Simulation summary

formula; symmetry; case; method; volume [Å³ per atom]; lab value
Rh4SrAs2; P42/mnm, tetragonal; -; DFT (r2SCAN); 16.8; -
TlGe3SbTe5; R3m, rhombohedral; -; r²SCAN+rVV10; 29.3; -
YNiC2; Amm2; -; DFT (r2SCAN); 12.1; -
Pd4S; P-421c, tetragonal; -; r²SCAN+rVV10; 14.7; -
V2Sr3O8; R-3m, rhombohedral; -; DFT (r2SCAN); 14.1; volume 14.10 Å³/atom (diffraction)
InAg14Li; Amm2, orthorhombic; -; DFT (r2SCAN); 17.4; -
ZnH6C5O4; P2/c, monoclinic; -; r²SCAN+rVV10; 9.1; volume 9.66 Å³/atom (293 K, diffraction)
Os2YSiC; Cmcm, orthorhombic; -; r²SCAN+rVV10; 15.1; -
rock-salt NbC; -; no spin; r²SCAN+rVV10; 11.2; NbC (Fm-3m): volume 11.16 Å³/atom (diffraction)
Y6Se3S2; R-3m, rhombohedral; -; DFT (r2SCAN); 24.1; -
AlHg2CuTe4; I-42m, tetragonal; -; DFT (r2SCAN); 31.2; -
K3SeI; Pnma; -; r²SCAN+rVV10; 43.0; -